First-principles data

Ti3SeS2 (Cm), uniaxial strain ∥ [100]: +0.8% | PBEsol | energy relative to the unstrained cell: 0.886 meV/atom | uniaxial stress, positive in tension: 2.361 GPa
In4Ga4SSe7 (Pm) | PBE+D3(BJ) | electron effective mass: 0.09 m_e
HfZrCuP (P2_1/m) | PBE | formation energy: -0.8 eV/atom
Ag3CdNiSe4 (P-43m) | PBE | lattice constant a: 6.112 Å | density: 5.895 g/cm³ | mean distance to the nearest neighbour: 2.566 Å | shortest distance from Se to its first shell of neighbours: 2.498 Å | longest distance from Se to its first shell of neighbours: 2.795 Å
GaAl2PAs2 (Imm2) | PBE | volume: 23 Å³/atom
chromium silicon telluride, 2D sheet, strained +3% along both in-plane axes | PBE | electron affinity: 4.5 eV
ordered W0.5Mo0.5Se2 (P-6m2), (0001)-plane biaxial strain: +1.5%, cell clamped out of plane | PBE+D3(BJ) | mean distance to the nearest neighbour: 2.542 Å | shortest distance from Se to its first shell of neighbours: 2.539 Å | longest distance from Se to its first shell of neighbours: 2.546 Å
SnSi2Ge3 (C222), +2% biaxial strain in the (001) plane, other dimensions held | PBEsol (remark: doubtful: the gap is so narrow that the bands may be crossed or inverted) | calculated smallest direct gap: 0.136 eV
Bi2STe2 (R3m) | PBE+D3(BJ) | electron effective mass: 0.14 m_e
rutile (titanium dioxide) | MACE-MPA-0+D3(BJ) (machine-learned potential) | volume: 10 Å³/atom [expt.: volume 10.39 Å³/atom (300 K, diffraction)]
SnSi5Ge6 (C2), (010) biaxial strain, ε = -2% | PBE | hole mass (harmonic mean over directions): 0.117 m_e | energy relative to the unstrained cell: 7.824 meV/atom | mean in-plane stress, positive in tension: -2.766 GPa
Na2SnTeO6 (R-3) | PBE | hole mass (harmonic mean over directions): 3.173 m_e
Ga2PAs (P3m1), P3m1 order with 33% unlike pairs | LDA | calculated band gap: 1.0 eV [expt.: Ga2PAs (alloy, F-43m): band gap 2.0 eV (300 K)]
Bi2RuFeO6 (R3), (0001) biaxial strain, ε = -1% | PBEsol | volume: 12 Å³/atom
gallium selenide, 2D sheet | PBEsol (remark: doubtful) | hole mass (harmonic mean over directions): 3.196 m_e
Zn10SSe8Te (Cm) | PBEsol | volume: 23 Å³/atom
K2MgGeO4 (F-43m) | PBEsol | calculated band gap: 2.4 eV
HfTa4W2C7 (R3m) | PBEsol | volume: 11 Å³/atom
HfTi4S5Se5 (P3m1) | PBE (remark: doubtful: it includes the strain energy of another functional's geometry) | formation energy: -1.3 eV/atom
SrMgS2 (P4/mmm) | PBE0@PBE | calculated smallest direct gap: 3.223 eV
YTaPt2 (Amm2) | PBEsol | volume: 19 Å³/atom
SnGe5 (P21) | PET-MAD-S 1.6 (machine-learned potential) | volume: 23 Å³/atom
HfNi2Si2 (I4/mmm), (001) biaxial strain, ε = +2.4% | PBE | calculated band gap: 0.0 eV
lead iodide, 2D sheet | HSE06@PBE | calculated smallest direct gap: 3.544 eV
ScAu2 (I4/mmm) | PBEsol | volume: 18 Å³/atom
TaCu (P-6m2) | MACE-MPA-0 (machine-learned potential) | elastic constant C44: 23.06 GPa
manganese sulfide (P6_3/mmc), under 9 GPa pressure | r2SCAN+rVV10 | density of states at the Fermi level: 0.058 states/eV per atom | largest spin moment on one atom: 3.705 μB [expt.: MnS (α, Fm-3m) at ambient pressure: ordered moment 5 μB (for Mn, 4.2 K)]
copper (Fm-3m) | LDA | volume: 11 Å³/atom [expt.: volume 11.81 Å³/atom (diffraction)]
MnFe2 (Cmmm), +0.5% biaxial strain in the (001) plane | PBE | density of states within about 0.2 eV of the Fermi level: 1.128 states/eV per atom | spin polarisation near the Fermi level: 49.71 % | largest spin moment on one atom: 2.274 μB | energy relative to the unstrained cell: 0.687 meV/atom | mean in-plane stress, positive in tension: 1.993 GPa
NaLi3Ta2Nb2O12 (Cm), -1.5% biaxial strain in the (001) plane | CHGNet 0.3.0+D3(BJ) (machine-learned potential) | volume: 15 Å³/atom
ReSTe (P63mc) | LDA | volume: 20 Å³/atom [expt.: ReSTe (F-43m): volume 21.11 Å³/atom (296 K, diffraction)]
ZrSnSe4, 2D sheet | PBEsol | lattice constant a: 3.708 Å | lattice constant b: 6.698 Å | mean distance to the nearest neighbour: 2.685 Å | height between the outermost atoms: 3.199 Å | shortest distance from Se to its first shell of neighbours: 2.674 Å | longest distance from Se to its first shell of neighbours: 2.779 Å